Computed values

- CoCsO2 [C2/c]: r2SCAN+U+rVV10 highest magnetic moment on any atom 2.62 Bohr magnetons, spontaneous magnetization 0.00 T, min(E_non-FM) − E_FM -12 meV per magnetic atom [experimental value: ordered moment 3.09 μB (for Co, at 2 K, by neutron diffraction, on a powder)]
- La3O6Sc [R3]: DFT-r2SCAN average volume per atom 16 Å^3/atom
- dawsonite-type NaGa(CO3)(OH)2: DD-r2SCANH with spin-orbit coupling DD-r²SCANH E_g(min. direct) − E_g(fundamental) 0.36 eV
- Al3MnO6 [P1]: r2SCAN+U ΔE_f -3.0 eV per atom